Computed values

Task: estimate the DFT (r2SCAN) result for orthorhombic NpSb₂(110) surface [Cmce, No. 64] (t_film = 8.6 Å).
Answer: density of states within about 0.4 eV of the Fermi energy 0.625 states/eV per atom, spin polarization near EF 39.51 % and largest on-site spin moment 3.985 Bohr magnetons

Task: estimate the BEEF-vdW result for S replacing Br (S_Br) in tetragonal LiBr [P4₂/mnm, No. 136] (1 in every 16 substituted).
Answer: total magnetic moment per cell 0.999 Bohr magnetons and largest on-site spin moment 0.509 Bohr magnetons

Task: estimate the hybrid DFT (HSE06) result for rhombohedral Mg₃Au₂Ag₂(0001) surface [R-3m, No. 166] (t_film = 20.1 Å) (remark: doubtful).
Answer: workfunction 3.79 eV

Q: What does r2SCAN+SOC give for Cu3Au-type Pt₃Sn?
A: The V/N is 16.3 Å³ per atom.
In the lab, it shows a volume of 16.00 Å³/atom (diffraction).

Task: estimate the DFT-PBEsol result for a neutral Ga vacancy (site 2 of 3) in Mg2AgGa8 [P4/mmm] (33-atom cell).
Answer: density of states within about 0.4 eV of the Fermi energy 0.370 states/eV per atom

Q: What does HSE12 give for Si substituting for Sb (10-fold site) in RbKAuSb [Amm2] (1 in 8) (remark: doubtful)?
A: The theoretical largest eigenvalue gap in the neighborhood of the Fermi level is 0.938 eV.

Task: estimate the HISS result for P substituting for N in Zr4AlN2 [Cmcm] (25% P).
Answer: density of states within about 0.4 eV of the Fermi energy 0.304 states/eV per atom

Q: What does DFT-PBEsol give for a neutral Te interstitial in Zn5Se3Te2 [R3m] (40-atom cell)?
A: The theoretical largest eigenvalue gap in the neighborhood of the Fermi level is 0.634 eV and the theoretical highest occupied to lowest unoccupied eigenvalue gap is 0.634 eV.

Task: estimate the v2-sregTM result for Ti2MoNi [P4/mmm] (remark: doubtful).
Answer: mean Fermi speed 2.895 10⁵ m/s

Task: estimate the DFT (r2SCAN) result for Nb replacing Sn (Nb_Sn) in monoclinic SrLa₂SnO₆ [P2₁/c, No. 14] (1 in every 4 substituted).
Answer: total magnetic moment per cell 1 Bohr magnetons

Task: estimate the optB88-vdW result for In replacing Pd (In_Pd) in tetragonal CaPdAl₆ [P4/mmm, No. 123] (1 in every 4 substituted) (remark: doubtful: it includes the strain energy of another functional's geometry).
Answer: substitution energy E_sub 2.96 eV

Task: estimate the hybrid DFT (HSE06) result for the (110) surface of Ni3AgAl4 [P4/mmm] (8.1 Å film) (remark: doubtful).
Answer: density of states within about 0.2 eV of the Fermi energy 0.387 states/eV per atom

Q: What does DFT (LDA) give for a two-dimensional crystal of orthorhombic YCuMnTe₃ [Cmcm, No. 63] (1 monolayer) (remark: doubtful: it includes the strain energy of another functional's geometry)?
A: The E_form is -0.50 eV/atom.

Task: estimate the DFT (r2SCAN) result for monoclinic Sc₄S₅Se(010) surface [C2/m, No. 12] (t_film = 5.5 Å).
Answer: surface energy γ 0.88 J/m²

Task: estimate the MACE-MPA-0 (machine-learned potential) result for cubic In₄BiSb₃ [P-43m, No. 215].
Answer: ΔH_mix relative to InSb (F-43m) and InBi (F-43m) 2.543 meV per atom

Q: What does DFT-PBEsol give for F replacing B (F_B) in CuAl2-type Cr₂B (1 in every 8 substituted)?
A: The density of states within about 0.4 eV of the Fermi energy is 0.992 states/eV per atom.

Q: What does r2SCAN+SOC give for S replacing C (S_C) (site 2 of 2) in rhombohedral TiMoC [R3m, No. 160] (1 in every 8 substituted)?
A: The substitution energy E_sub is 0.65 eV.

Q: What does HSE12s give for orthorhombic La₂NiSn₄(110) surface [Amm2, No. 38] (t_film = 8.0 Å)?
A: The theoretical E_gap is 0.00 eV.

Q: What does DFT (r2SCAN) give for cubic Gd₂Zr₂O₇ [Fd-3m, No. 227]?
A: The largest on-site spin moment is 6.921 Bohr magnetons.

Task: estimate the DFT-PBEsol result for trigonal KAsSeO₆ [P312, No. 149].
Answer: CBM effective mass 0.62 mₑ

Q: What does r2SCAN+SOC give for the (11-20) surface of CsZnAs [P-6m2] (10.6 Å film)?
A: The ionization potential is 3.40 eV.

Q: What does DFT-PBEsol give for rhombohedral Sc₄IrCu₂Al [R-3m, No. 166]?
A: The density of states within about 0.2 eV of the Fermi energy is 0.601 states/eV per atom, the shear modulus (VRH average) is 47.40 GPa, the Hill-averaged Young's modulus is 123.9 GPa, the elastic modulus C11 is 177.7 GPa, the elastic modulus C12 is 85.70 GPa and the elastic modulus C13 is 58.83 GPa.

Q: What does DFT (r2SCAN) give for a neutral Ca vacancy (11-fold site) in Ca4Ga2Al [R-3m] (28-atom cell)?
A: The density of states within about 0.4 eV of the Fermi energy is 0.634 states/eV per atom.

Task: estimate the OFR2 result for As substituting for Si in SnGe5Si2 [Amm2] (1 in 8) (remark: doubtful: it includes the strain energy of another functional's geometry).
Answer: substitution energy E_sub 0.30 eV